{"compound": "Y₂Sc₂CSb₂", "space_group": "I4/mmm", "method": "GGA-PBEsol", "resistivity ρ at 300 K [micro-ohm cm]": 70.1}
{"compound": "MoO3", "space_group": "Pnna", "method": "GGA-PBEsol", "atomic volume [Å³ per atom]": 13.7, "experiment": "MoO3 (Pnma): volume = 12.68 Å³/atom (diffraction)"}
{"compound": "Ir₅Al₄Ge (iridium aluminum germanide)", "space_group": "P4/mmm", "system": "[110] axis strained uniaxially by +1%", "method": "MACE-MPA-0 (machine-learned potential)", "atomic volume [Å³ per atom]": 13.9}
{"compound": "ordered AgGaS₀.₅Se₁.₅", "space_group": "C2", "method": "HSE", "ΔHf [eV per atom]": -0.59}
{"compound": "CdSn₄S₅ (cadmium tin sulfide)", "space_group": "I4", "method": "SevenNet-l3i5 (machine-learned potential)", "C44 [GPa]": 4.88, "ν_VRH": 0.333, "isotropic aggregate VP [km/s]": 3.302, "aggregate shear-wave velocity VS [km/s]": 1.651, "Debye temperature from elastic wave velocities [K]": 189.4}
{"compound": "LaHF2", "space_group": "R3m", "method": "rVV10", "bulk modulus K [GPa]": 60}
{"compound": "CaS₂ (calcium sulfide)", "space_group": "I4/mcm", "method": "PET-OMat-S (machine-learned potential)", "lowest zone-center optical phonon frequency (negative if imaginary) [cm^-1]": 103.2}
{"compound": "ordered NbW₀.₅Mo₀.₅C₂", "space_group": "Cm", "method": "rev-vdW-DF2", "atomic volume [Å³ per atom]": 11.0}
{"compound": "zinc-blende BP", "method": "r²SCAN", "calculated energy gap [eV]": 1.41, "experiment": "band gap = 2.0 eV (298 K)"}
{"compound": "BaFCl", "space_group": "P4/nmm", "system": "in the EuFCl lattice", "method": "r²SCAN", "lowest zone-center optical phonon frequency (negative if imaginary) [cm^-1]": 87.32}
{"compound": "ordered Sc₀.₂In₀.₆Ga₀.₂N", "space_group": "R3m", "system": "(0001) plane strained biaxially by -0.75%", "method": "PET-MAD-S 1.6+D3(BJ) (machine-learned potential)", "atomic volume [Å³ per atom]": 14.3}
{"compound": "ordered In₀.₂₅Ga₀.₇₅P", "space_group": "P3m1", "system": "(101̄0) plane strained biaxially by -2.4%", "method": "HSE", "calculated energy gap [eV]": 1.42}
{"compound": "chalcopyrite CdSnSb₂", "system": "(100) plane strained biaxially by -1.2%", "method": "HSE", "calculated lowest direct band-gap energy E_dir [eV]": 0.210, "elastic strain energy [meV/atom]": 1.938, "mean in-plane normal stress in the tension-positive convention [GPa]": -0.751}
{"compound": "ordered TiS₀.₅SeTe₀.₅", "space_group": "P3m1", "method": "r²SCAN", "remark": "doubtful: it includes the strain energy of another functional's geometry", "ΔHf [eV per atom]": -1.24}
{"compound": "A15 Mo₃Sn", "space_group": "Pm3̄n", "system": "+1.6% biaxial strain parallel to (110), zero out-of-plane strain", "method": "PET-MAD-S 1.6 (machine-learned potential)", "elastic strain energy [meV/atom]": 11.98, "mean in-plane normal stress in the tension-positive convention [GPa]": 7.079}
{"compound": "Ta₄RhAu₃ intermetallic", "space_group": "I4/mmm", "method": "WC", "density of states within about 0.2 eV of the Fermi energy [states/eV per atom]": 0.604}
{"compound": "RbAgTe (rubidium silver telluride)", "space_group": "P6₃/mmc", "method": "GAM", "directionally averaged hole effective mass (harmonic mean) [mₑ]": 0.138, "Voigt–Reuss–Hill shear modulus [GPa]": 11.00, "modulus of elasticity (Hill average) [GPa]": 27.59, "C11 [GPa]": 47.48, "C12 [GPa]": 18.37}
{"compound": "HfRhPt intermetallic", "space_group": "Imm2", "system": "in the TaRhPt lattice", "method": "r²SCAN", "density of states within about 0.2 eV of the Fermi energy [states/eV per atom]": 0.678, "average Fermi velocity [10⁵ m/s]": 3.946, "isotropically averaged Drude plasma energy [eV]": 4.918, "direction-averaged resistivity scaling figure of merit (ρ0λ) [10⁻¹⁶ Ω m²]": 11.09}
{"compound": "NiAg₄Sn intermetallic", "space_group": "C2/m", "system": "in the PdAg₄Sn lattice", "method": "HSEsol", "calculated energy gap [eV]": 0.00}
{"compound": "Ta₂Al₃Si (tantalum aluminum silicide)", "space_group": "Fmmm", "method": "PET-MAD-S 1.6 (machine-learned potential)", "Voigt–Reuss–Hill shear modulus [GPa]": 55.40, "modulus of elasticity (Hill average) [GPa]": 140.4, "ν_VRH": 0.267, "isotropic aggregate VP [km/s]": 5.142, "aggregate shear-wave velocity VS [km/s]": 2.900, "Debye temperature from elastic wave velocities [K]": 355.1}
{"compound": "Sb₂S₂Se", "space_group": "R3̄m", "method": "PET-MAD-S 1.6+D3(BJ) (machine-learned potential)", "atomic volume [Å³ per atom]": 25.1}
{"compound": "ordered Hf₀.₅Ti₀.₅Al", "space_group": "Cmmm", "method": "LDA", "density of states within about 0.4 eV of the Fermi energy [states/eV per atom]": 0.833}
{"compound": "MgTe (magnesium telluride)", "space_group": "R3m", "system": "(0001) plane strained biaxially by +1%", "method": "HSE", "calculated lowest direct band-gap energy E_dir [eV]": 3.142, "experiment": "unstrained MgTe (F-43m): band gap = 3.5 eV (quoted in the Experimental column of Table 1)"}
{"compound": "ordered Hf₀.₅Ti₁.₅CN", "space_group": "Pmmm", "method": "GGA-PBEsol", "bulk modulus K [GPa]": 273}